According to LDA, the (0001) facet of α-quartz SiO2 (9.1 Å thick layer) has a computed energy band gap of 3.79 eV. As measured, bulk SiO2 (quartz, P3121) has a band gap of 9.0 eV (approximate).

At the PBEsol level, alpha-Ga2O3 (R-3c) shows a computed energy band gap of 2.67 eV. In experiments on it, the band gap is 5.1 eV (α, corundum).

According to LDA (VWN), a 2D sheet of PtS2 (No. 164) (1L nanosheet) has a computed energy band gap of 1.72 eV. In the lab, PtS2 (1T layered, P-3m1) shows a band gap of 1.03 eV (few layers, film, 3.8 nm, 77 K, STS).

At the vdW-DF-cx level, the (100) surface of HfTiSi2 (Pmn21) (9.2 Å film) shows a computed energy band gap of 0.00 eV.

At the HSE06 level, ordered Ba0.5Sr0.5ZrO3 (No. 31) shows a computed energy band gap of 4.92 eV.

At the r2SCAN level, a sheet of Mo2Te3S (Cm) (1 layer) shows a computed energy band gap of 1.22 eV.

At the HSE06@PBE level, antifluorite Mg2Ge shows a computed energy band gap of 0.53 eV. Measurements on it find a band gap of 0.54 eV (antifluorite, 298 K, indirect).

According to PBEsol, the (110) facet of chalcopyrite CuGaSe2 (3.9 Å thick layer) has a computed energy band gap of 1.88 eV. Experimentally, bulk CuGaSe2 (I-42d) has a band gap of 1.7 eV (experimental value quoted from Samanta).

At the vdW-DF-cx level, the (001) surface of InGaBi2 (P-4m2) (19.1 Å film) shows a computed energy band gap of 0.00 eV.

According to r2SCAN, the (100) surface of Al2SeS (Pmn21) (3.7 Å film) has a computed energy band gap of 2.55 eV.

According to AM05, the (110) facet of Li3Ag (No. 225) (6.8 Å thick layer) has a computed energy band gap of 0.00 eV.

At the PBEsol level, Mg3Sb2P4 (No. 215) shows a computed energy band gap of 0.00 eV.